Calculated properties

[r2SCAN] Ga₃Be₂BO₈ (space group R3): formation energy = -2.4 eV per atom
[r2SCAN] BiSbS₃ (space group P2₁/m): formation energy = -0.3 eV per atom
[r2SCAN+rVV10] L12 Ir₃Zr (space group Pm3̄m): formation energy = -0.8 eV per atom
[r2SCAN] TcMo₄SiB₂ (space group I4/mcm): formation energy = -0.4 eV per atom
[r2SCAN+rVV10] RbNbSe3 (space group P212121): formation energy = -1.1 eV per atom
[r2SCAN+rVV10] caesium zirconate (Cs₂ZrO₃) (space group Cmcm): formation energy = -2.7 eV per atom
[r2SCAN+D4] platinum(IV) oxide (PtO₂) (space group R3̄m): formation energy = -0.6 eV per atom [measured: PtO2 (phase not stated): formation enthalpy -134 kJ/mol (298 K)]
[r2SCAN+rVV10] ZnLu₂S₄ (space group P3̄m1): formation energy = -1.9 eV per atom
[r2SCAN] W₂TaLiON₄ (space group P6̄c2): formation energy = -1.3 eV per atom
[r2SCAN] Ga₂NiLi (space group Fm3̄m): formation energy = -0.4 eV per atom
[r2SCAN+U] VCa₃O₄ (space group Pm3̄m): formation energy = -2.9 eV per atom
[HSE06] GeSiB₃₈As₃₈ (space group P3): formation energy = -0.1 eV per atom
[r2SCANh] silicon mononitride (SiN) (space group Pbca): formation energy = -1.0 eV per atom
[r2SCAN] HfGeBr4Cl2 (space group P1): formation energy = -1.4 eV per atom
[HSEsol] Al₆As₄O₁₅ (space group P1̄): formation energy = -2.4 eV per atom
[r2SCAN] GaPd (space group Pnma): formation energy = -0.6 eV per atom [measured: GaPd (P213): formation enthalpy -143.2 kJ/mol (powder, direct synthesis calorimetry)]
[r2SCAN] Bi₂MgK₄ (space group R3̄m): formation energy = -0.5 eV per atom
[r2SCAN] V3B8 (space group C2/m): formation energy = -0.6 eV per atom
[r2SCAN+rVV10] Zr3SeS5 (space group P31m): formation energy = -1.8 eV per atom
[r2SCAN] Sc₃S₄ (space group C2/m): formation energy = -2.2 eV per atom
[PBEsol] Hf2Ir5AlB2 (space group P4/mbm): formation energy = -0.9 eV per atom
[r2SCAN] ScWN3 (space group R3c): formation energy = -1.1 eV per atom
[r2SCAN] cuprous telluride (Cu₂Te) (space group P6₃/mmc): formation energy = 0.2 eV per atom [measured: Cu2Te (phase not stated): formation enthalpy -10 kcal/mol (298 K)]
[r2SCAN] molybdenum(VI) oxide (MoO₃) (space group I23): formation energy = -2.1 eV per atom [measured: MoO3 (Pnma): formation enthalpy -745.3 kJ/mol, or -1.931 eV/atom (298 K, Kubaschewski thermochemical tables)]
[r2SCAN+rVV10] MoNb₃Cs₃Te₈ (space group P6₃/mmc): formation energy = -0.7 eV per atom
[r2SCAN+rVV10] Mn₁₃Zn₁₀CuTe₂₄ (space group C222): formation energy = -0.5 eV per atom
[rev-vdW-DF2] Sn3Si4As3P4 (space group P-6): formation energy = -0.1 eV per atom
[r2SCAN] Ir₂Fe₆ThBaSb₂₄ (space group R3̄): formation energy = -0.2 eV per atom
[r2SCAN+rVV10] PbSe4 (space group P212121): formation energy = -0.2 eV per atom
[HSE06] LaDy2BiThO4Te (space group P4mm): formation energy = -3.0 eV per atom
[r2SCAN] Hf2NiPdGe2 (space group P-4m2): formation energy = -0.8 eV per atom
[r2SCAN] Y₃LaSrGe₃O₁₃ (space group P6₃): formation energy = -3.0 eV per atom